Calculated properties

When tetragonal Sm₂O₂Te (I4/mmm) is calculated with GGA-PBEsol, the calculated bandgap energy is 0.00 eV.
When Pd substituting for Ir (site 2 of 5) in Ir5Co3Al8 (Amm2) (20% Pd) is calculated with LDA, the a is 2.916 angstrom, the lattice constant b is 5.805 angstrom, the lattice parameter c is 23.60 angstrom, the mean dopant–neighbour distance over the 8 closest atoms is 2.579 angstrom and the change in average atomic volume is 0.544 %.
We ran SevenNet-0 (machine-learned potential) on a neutral Ni vacancy (next to 1 Ge and 2 Si) in Sr2Ni2SiGe (Pmm2) (24-atom cell, from the pure elements) and found that its defect formation energy is 1.18 eV.
Experiment gives PbS (Fm-3m) a volume of 25.86 Å³/atom (120 K, diffraction). When hexagonal PbS (lead sulfide) (P6₃mc) is calculated with GGA-PBE, the cell volume per atom is 28.2 Å^3/atom.